Computed values

BeMg2TeSeS in Cm, No. 8; r2SCAN+D4; average volume per atom: 23.7 Å³/atom
Cd3ZnSTe2Se in Pm; r²SCAN; average volume per atom: 29.2 Å³/atom
Cs2K2ZnBi2 in R-3m; HSE06; average volume per atom: 50.7 Å³/atom
Ni$_2$Co$_7$Ir in C2/m, no. 12; MACE-MPA-0 (machine-learned potential); average volume per atom: 11.4 Å³/atom
MgSc4Ag5 in P4/mmm; PET-OMat-S (machine-learned potential); average volume per atom: 20.0 Å³/atom
ferropseudobrookite (iron dititanate); PET-OMat-S (machine-learned potential); average volume per atom: 12.0 Å³/atom; vs measured: volume 11.62 Å³/atom (diffraction)
NiRhMo$_2$ in P4/mmm, no. 123; r²SCAN; average volume per atom: 13.7 Å³/atom
Ta8Ag3Au in P1; PET-OMat-S (machine-learned potential); average volume per atom: 18.2 Å³/atom
Bi$_3$Ni$_2$CoLa$_9$ in P$\bar{3}$m1, no. 164; MACE-MPA-0 (machine-learned potential); average volume per atom: 30.5 Å³/atom
SnPtNiLa$_2$ in Pm, no. 6; MACE-MPA-0 (machine-learned potential); average volume per atom: 24.2 Å³/atom
SnGe4STe4 in Cm; PET-OMat-S (machine-learned potential) (remark: doubtful); average volume per atom: 27.9 Å³/atom
PtSnS$_4$ in P2/m, no. 10; r2SCAN+D3(BJ)-ATM+SOC; average volume per atom: 21.1 Å³/atom
Y5InTe4 in I4/m; r²SCAN; average volume per atom: 29.7 Å³/atom
AuIr$_2$La$_2$ in P2/m, no. 10; PBEsol; average volume per atom: 22.8 Å³/atom
ScSrSb in P4/nmm, no. 129; PET-OMat-S (machine-learned potential); average volume per atom: 30.6 Å³/atom
Bi$_2$AgS$_3$F in P2$_1$/m, no. 11; HSE06 (remark: doubtful: it relaxed to a cell whose proportions differ from the given one's by over 8%); average volume per atom: 22.5 Å³/atom